First-principles data

Q: What does HSE06 give for strontium hexaaluminate (SrAl₁₂O₁₉)?
A: The computed band gap is 6.55 eV.
Experiment gives it a band gap of 7.6 eV (magnetoplumbite, approximate).

Q: What does PBEsol give for hexagonal Hg₃Ti₆N₄ (No. 194)?
A: The computed band gap is 0.00 eV.

Q: What does r2SCAN give for WAl2 (Immm)?
A: The computed band gap is 0.00 eV.

Task: estimate the DD-r²SCANH with spin-orbit coupling result for monoclinic Ga₃F₈ (No. 12).
Answer: computed band gap 8.70 eV

Task: estimate the HSE06+D3 result for LiCdInS3 (C2/m).
Answer: computed band gap 2.42 eV

Task: estimate the r2SCAN result for M-NdTaO₄ (remark: 4f levels left out).
Answer: computed band gap 4.58 eV

Q: What does HSE06 give for monoclinic LiSr₂Zn₂GaN₄ (No. 4)?
A: The computed band gap is 2.07 eV.

Task: estimate the r2SCAN result for monoclinic Co₅NiGeSi (No. 11).
Answer: computed band gap 0.00 eV

Task: estimate the DD-r²SCANH result for triclinic CaMgP₈ (No. 2).
Answer: computed band gap 1.46 eV

Task: estimate the HSEsol result for monoclinic Al₁₅BiSb₈As₈ (No. 5).
Answer: computed band gap 0.48 eV

Q: What does HSE06 give for monoclinic Ba₅AuTa₂₄O₆₆ (No. 5)?
A: The computed band gap is 2.10 eV.

Task: estimate the HSE06 result for Er6PtCl10 (P-1) (remark: 4f levels left out).
Answer: computed band gap 1.20 eV

Task: estimate the HSE06 result for orthorhombic Cd₃TeS₂ (No. 43).
Answer: computed band gap 1.67 eV

Q: What does HSE06 give for Mg2Ta2V2O9 (P-3c1)?
A: The computed band gap is 2.66 eV.

Task: estimate the r²SCAN+rVV10 result for trigonal CuMg₃AlTe₅ (No. 156) (no spin).
Answer: computed band gap 0.73 eV

Q: What does HSE06 give for orthorhombic LiMgGeO₂(BO₃) (No. 55)?
A: The computed band gap is 5.70 eV.

Q: What does HSE06 give for tetragonal PdF₂ (No. 87)?
A: The computed band gap is 3.48 eV.

Q: What does HSE06 give for trigonal NaTlF₄ (No. 143)?
A: The computed band gap is 4.29 eV.

Task: estimate the r²SCAN+rVV10 result for Ag2ZnSiO4 (Pc).
Answer: computed band gap 1.01 eV

Task: estimate the HSEsol result for cubic AcB₃C₃ (No. 223).
Answer: computed band gap 1.72 eV

Task: estimate the r²SCAN+rVV10 result for tetragonal K₂PtO₂ (No. 139).
Answer: computed band gap 1.47 eV

Task: estimate the PBEsol result for rhombohedral CsSc₂PaS₄ (No. 166).
Answer: computed band gap 0.00 eV

Task: estimate the DD-r²SCANH with spin-orbit coupling result for CoSiTe (P21/c).
Answer: computed band gap 0.83 eV

Task: estimate the PBEsol result for tetragonal Ti₄MoB₂HTe (No. 140).
Answer: computed band gap 0.00 eV

Task: estimate the r²SCAN+rVV10 result for tetragonal Mg₃WO₆ (No. 139).
Answer: computed band gap 0.51 eV

Q: What does G0W0 with spin-orbit coupling give for tetragonal NaAg₃Bi₃AuCr₁₆O₅₆ (No. 79)?
A: The computed band gap is 2.08 eV.

Task: estimate the PBEsol result for Zr3Si2C2 (P-3m1).
Answer: computed band gap 0.00 eV

Q: What does HSE06 give for orthorhombic Rb₂SiO₃ (No. 63)?
A: The computed band gap is 5.09 eV.

Task: estimate the HSE06 result for monoclinic Cs₄GeO₄ (No. 15).
Answer: computed band gap 4.08 eV

Q: What does HSE06 give for rhombohedral ScIn₇O₁₂ (No. 146)?
A: The computed band gap is 3.21 eV.

Task: estimate the HSE06 result for sulvanite-type Cu₃TaSe₄ (No. 215).
Answer: computed band gap 2.47 eV
Measurements on Cu3TaSe4 (P-43m) find a band gap of 2.36 eV (powder, optical measurement).

Task: estimate the r²SCANh result for cubic NaSr₃GeSe₃ (No. 217).
Answer: computed band gap 2.12 eV